When the AlAu (0001) surface [P63/mcm, No. 193] (4.8 Å thin film) is calculated with PBEsol (remark: doubtful), the electronic density of states near the Fermi level (within about 0.2 eV) is 0.388 states/eV per atom.

When neutral V_La in AgIn3La3Rh2 [P31m, No. 157] (cell size N_atoms = 27) is calculated with PBEsol, the avg. 1NN radial relaxation around the defect (+ outward, − inward) is -0.153 Å and the maximum change in position of a host atom is 1.516 Å.

We ran PBEsol on CdO6Zn5 [Cm, No. 8] and found that its CBM effective mass is 0.09 m_e.

When the Al5Ni2Ti (100) surface [I4/mmm, No. 139] (7.8 Å thin film) is calculated with PBEsol, the surface energy per unit area is 1.94 J/m^2.

When NbNi2 [I4/mmm] is calculated with MACE-MPA-0 (machine-learned potential), the volume is 13.4 Å3/atom.

When Zn substituting for In (site 2 of 3) in InGaN2 [Amm2] (1 in 8) is calculated with r2SCAN, the calculated maximum bandgap in the neighbourhood of the Fermi energy is 0.720 eV and the calculated ε(lowest unoccupied) − ε(highest occupied) is 0.000 eV. Measurements on In0.5Ga0.5N (alloy, wurtzite, P63mc) find a band gap of 1.75 eV (film, 295 K, optical absorption).

We ran PBEsol on Ga_Al (8-fold site) in Al3Pd5 [Pbam, No. 55] (substitution level 1/12) and found that its substitutional energy is 0.52 eV.

When In substituting for Ir in Hf3Ir2CuAl3 [P31m] (1 in 6) is calculated with PET-MAD-S 1.6 (machine-learned potential), the substitutional energy is 2.61 eV.

When the BiSc5Te4 (010) surface [Immm, No. 71] (5.8 Å thin film) is calculated with HSE06, the calculated band gap is 0.00 eV.

We ran LDA on the Sc2SnZn2 (100) surface [P4/mbm, No. 127] (10.2 Å thin film) and found that its electronic density of states near the Fermi level (within about 0.2 eV) is 0.748 states/eV per atom.

We ran LDA on the (11-20) surface of BaRhBiO6 [P312] (10.8 Å film) and found that its E_vac − E_VBM is 6.02 eV.

When Ag substituting for Al (11-fold site) in Cu2Al3 [P-3m1] (1 in 18) is calculated with r2SCAN, the lattice parameter along the a axis is 4.118 Å, the c lattice constant is 4.974 Å, the mean dopant–neighbour distance over the 11 closest atoms is 2.737 Å and the ΔV_atom/V_atom is 0.446 %.

We ran r2SCAN on AlAs4GaMgSn [I-4, No. 82] and found that its ΔEf is -0.46 eV atom⁻¹.

When neutral Vac_V in CrGeV6 [Pm-3, No. 200] (32-atom supercell, referenced to the pure elements) is calculated with r2SCAN+rVV10, the formation energy E_f is 3.23 eV.

We ran r2SCAN on the (110) surface of NaO [Cmce] (6.4 Å film) and found that its E_vac − E_VBM is 3.40 eV.

When LaRu [P63/mmc, No. 194] is calculated with PBEsol (remark: without LO-TO splitting), the highest Γ-point phonon frequency is 292 1/cm.

When PtS6Sn2 [C2/m, No. 12] is calculated with LDA, the calculated maximum bandgap in the neighbourhood of the Fermi energy is 1.129 eV and the calculated ε(lowest unoccupied) − ε(highest occupied) is 1.129 eV.

When neutral V_O (6-fold site) in H3KO2 [P21/c, No. 14] (cell size N_atoms = 24) is calculated with TM, the calculated maximum bandgap in the neighbourhood of the Fermi energy is 4.332 eV and the calculated ε(lowest unoccupied) − ε(highest occupied) is 4.332 eV.

When ordered Na2.5Li0.5As [C2/m, No. 12] is calculated with PBEsol, the lattice parameter along the a axis is 8.700 Å, the lattice constant b is 5.025 Å, the c lattice constant is 9.103 Å, the mass per unit volume is 2.393 g/cm^3, the mean nearest-neighbour (NN) spacing is 2.789 Å and the mean Li–neighbor distance (2 nearest neighbors) is 2.426 Å.

When neutral Vac_V (12-fold site) in CrV5 [P63/mmc, No. 194] (cell size N_atoms = 36) is calculated with r2SCAN, the electronic density of states near the Fermi level (within about 0.4 eV) is 0.794 states/eV per atom.

When Cs2KI3 [P-3m1] is calculated with LDA, the calculated smallest valence-to-conduction band gap at the same k-point is 3.852 eV.

We ran HSE06 on the AlO6TaTi (100) surface [P42nm, No. 102] (6.9 Å thin film) and found that its calculated band gap is 4.16 eV.

When CoW [P63/mmc, No. 194] is calculated with r2SCAN, the lattice parameter along the a axis is 4.799 Å and the c lattice constant is 7.735 Å.

When Si_As (site 1 of 5) in AlAs5In7Sb3 [Pm, No. 6] (substitution level 1/10) is calculated with r2SCAN, the substitutional energy is 1.56 eV.